First-principles data

1. SrH2SeS (space group P3m1): TASK calculated band gap 4.80 eV
2. In3Ir2Ag (space group P4/mmm): hybrid DFT (HSE06) calculated band gap 0.00 eV
3. Y2PtAg (space group Fm-3m): WC calculated band gap 0.00 eV
4. In3AlP2As2 (space group P3m1): DFT (r2SCAN) calculated band gap 0.86 eV
5. AlBN2 (space group Pmc21), +1% equibiaxial strain in (001): hybrid DFT (HSE06) calculated band gap 5.41 eV
6. Ti3TaO (space group Pm-3m): LDA+U calculated band gap 0.00 eV
7. Sc4CB (space group P2/m), keeping the Sc4CN lattice: hybrid DFT (HSE06) calculated band gap 0.00 eV
8. La2Si3 (space group Imm2): hybrid DFT (HSE06) calculated band gap 0.00 eV
9. Mg2Zn3STe4 (space group R3m): HISS calculated band gap 1.98 eV
10. Zr3GeO8 (space group Pmmm): hybrid DFT (HSE06) calculated band gap 3.10 eV
11. gamma-GaSe (space group R3m): DD-PBE0 calculated band gap 1.70 eV [experiment: band gap = 2.0 eV]
12. Ba3AlO4F (space group I4/mcm): DD-r2SCANH calculated band gap 6.87 eV
13. W2Re (space group Cmmm): OFR2 calculated band gap 0.00 eV
14. Re7Os (space group P-6m2): DFT (PBEsol) calculated band gap 0.00 eV
15. CdGeN2 (space group R-3m): hybrid DFT (HSE06) (remark: doubtful) calculated band gap 0.35 eV
16. BaWF6 (space group R-3m): B3LYP (remark: doubtful: a missing or small moment may come from starting with too little spin, or none) calculated band gap 1.84 eV